Calculated properties

At the DFT (PBE) level, YTaO4 in P-4m2, No. 115 (at 16 GPa) shows a calculated lowest direct bandgap of 2.869 eV. Measurements on YTaO4 (C2/c) at ambient pressure find a band gap of 5.0 eV (transmittance).
According to r2SCAN meta-GGA, AlInN2 in P3m1 has a calculated band-gap energy of 1.4 eV. Experiment gives Al0.5In0.5N (alloy, wurtzite, P63mc) an optical gap of 2.56 eV (film, sputtered on sapphire, degenerate n-type 10^20-10^21 cm-3, Burstein-Moss shifted).
According to DFT (PBEsol), a freestanding sheet of WMo2S6 (+2.4% biaxial strain in its plane) has a CBM depth below vacuum of 4.5 eV.
At the PBE+D3(BJ) level, ordered MoS0.75Se1.25 in Pm, No. 6 (+1% uniaxial strain along [100], other dimensions held) shows a mean nearest-neighbour distance of 2.456 Å, a minimum first-shell coordination distance d_min of S of 2.403 Å and a maximum first-shell bond length around sulfur of 2.411 Å.